DFT results

crystal	symmetry	system	method	result	measured
CoNi6Ge	Fm-3m	-	r2SCAN meta-GGA	heat of formation -0.10 eV/atom	-
LiLaCo2O5	P21/m	-	r2SCAN meta-GGA	heat of formation -2.16 eV/atom	-
Sn3Cu2Ca2	#63	-	r²SCAN+rVV10	magnetization M 0.00 μB per atom	-
AlW3(210) surface	#223	-	r2SCAN meta-GGA	electron work function 4.60 eV	-
Sr10As2Se7	C2/m	-	r2SCAN meta-GGA	magnetization M 0.00 μB per atom	-
In2P3N7	Cmc21	(100) surface	r2SCAN meta-GGA	γ_surf 0.33 J/m^2	-
Mo2Nb4K2O17	#164	-	HSE06 hybrid DFT	volume per atom 15.6 Å^3/atom	-
ErLa3O6	#148	-	r2SCAN meta-GGA	heat of formation -3.75 eV/atom	-
TiLaSbO6	#10	-	r2SCAN meta-GGA	modulus of rigidity 57 GPa; modulus of elasticity in tension 152 GPa	-
BiCs3Se3	#198	-	HSE06 hybrid DFT	computed band gap E_g 2.84 eV	-
InIr2LaN(010) surface	#63	-	r2SCAN meta-GGA	γ_surf 1.16 J/m^2	-
Cs8(N3)7(OH)	Pmm2	(110) surface	r2SCAN meta-GGA	γ_surf 0.15 J/m^2	-
Zr9PdMg20O40	#12	-	HSE06 hybrid DFT	computed band gap including spin-orbit coupling 3.61 eV	-
Ca3Ga	Pnma	-	r2SCAN meta-GGA	density ρ 2.35 g/cm^3; energy relative to competing phases 20 meV per atom; cohesive energy of the solid 2.58 eV/atom; density of states at the Fermi energy 0.37 per eV per atom	-
NiZnK2O4	#13	-	r2SCAN meta-GGA	incompressibility 119 GPa	-
ordered InSb0.5As0.5	#122	-	HSE06 hybrid DFT	computed minimum direct band gap 0.32 eV; computed band gap including spin-orbit coupling 0.14 eV	InSb0.5As0.5 (alloy, zinc blende, F-43m): band gap = 0.11 eV (film, 5 K, magneto-infrared transmission)